Simulation summary

Formula; Symmetry; System; lab value; Theory; Remark; Volume [Å³ per atom]
CoNiB; Ima2; +0.8% biaxial strain in the (001) plane; -; PET-OMat-S (machine-learned potential); -; 8.8
rhombohedral Ge₄Si₃; R3m; biaxially strained by -2.4% in the (0001) plane; -; Tersoff (force field); -; 20.7
hexagonal Al₂CO; P6̄m2; -; -; GGA-PBEsol; -; 10.5
rhombohedral ordered Mg₀.₄Zn₀.₆O; R3m; -; -; GGA-PBE; -; 12.3
BiGaO3; R-3c; -; -; GGA-PBE; -; 12.1
TaNbB2; P21/m; P21/m order with 60% unlike pairs; -; GGA-PBEsol; -; 11.1
AlGa2SbAs2; P3m1; +2% biaxial strain in the (10-10) plane; -; GGA-PBEsol; -; 25.4
Ti2MoNbRu4; Pmmm; -3.6% biaxial strain in the (100) plane; -; PET-MAD-S 1.6 (machine-learned potential); -; 14.5
tetragonal FeCo₃; P4/mmm; -; -; GGA-PBE; -; 11.1
monoclinic CoNi₃Si₈; C2/m; biaxially strained by -2% in the (100) plane; -; vdW-DF-C09; -; 12.7
dyscrasite (Ag₃Sb); Pmm2; +2% uniaxial strain parallel to [001]; unstrained Ag3Sb (Pmm2): volume = 18.93 Å³/atom (diffraction); r²SCAN; -; 19.8
Hf3Pt; P63/mmc; -; -; LDA; -; 18.6
orthorhombic GaB₅N₄P₂; Amm2; under 1 GPa; -; MACE-MPA-0+D3(BJ) (machine-learned potential); doubtful: it relaxed to a cell whose proportions differ from the given one's by over 8%; 11.5
cubic GeSe; -; under 1 GPa; GeSe (Pnma) at ambient pressure: volume = 22.57 Å³/atom (diffraction); MACE-MPA-0 (machine-learned potential); -; 22.3
orthorhombic TiW₄; Fmmm; biaxially strained by +0.8% in the (001) plane; -; PET-OMat-S (machine-learned potential); -; 16.3
tetragonal Ta₂RuCo; P4/mmm; -; -; MACE-MPA-0 (machine-learned potential); not the ground state; 15.2
tetragonal ordered InP₀.₂As₀.₈; I4̄m2; -; -; MACE-MPA-0 (machine-learned potential); -; 29.1
monoclinic SnGeO₃; C2/m; -; -; PET-OMat-S+D3(BJ) (machine-learned potential); -; 13.5
HfZr3Se8; C2/m; -1.2% uniaxial strain along [100]; -; r²SCAN; -; 25.9
monoclinic ordered In₀.₅Ga₀.₅N; Cm; -; -; PET-OMat-S (machine-learned potential); -; 13.8
trigonal MgCd₂S₃; P3m1; -; -; LDA; -; 23.8
monoclinic Ni₂CdZnO₄; Cm; -; -; GGA-PBE; not the ground state; 12.6
cubic Ti; Im3̄m; -; volume = 17.68 Å³/atom (298 K, diffraction); MEAM (force field); -; 17.4
orthorhombic InS; -; under 3 GPa; InS (Pnnm) at ambient pressure: volume = 23.29 Å³/atom (diffraction); GGA-PBE; -; 22.6
cubic CaFCl; F4̄3m; -; CaFCl (P4/nmm): volume = 17.23 Å³/atom (diffraction); PET-OMat-S (machine-learned potential); -; 20.2
cubic PbZrO3; Pm-3m; -; PbZrO3 (Pbam): volume = 14.27 Å³/atom (100 K, diffraction); GGA-PBEsol; -; 14.2
tetragonal Mg₂CdHg₂Se₅; I4̄m2; -; -; LDA; -; 26.9
orthorhombic BaSrZr₂O₆; Cmmm; -; -; SevenNet-0+D3(BJ) (machine-learned potential); -; 14.7
Hf3Si5C4Ge4; P3m1; at 5 GPa; -; CHGNet 0.3.0 (machine-learned potential); doubtful: it relaxed to a cell whose proportions differ from the given one's by over 8%; 15.9
trigonal MgHgSeTe; P3m1; -; -; GGA-PBE; -; 32.3
BaSrMgO3; Imm2; -; -; GGA-PBEsol; -; 16.3
Ba2ZrHfO6; P4/mmm; -; -; MACE-MPA-0 (machine-learned potential); -; 15.1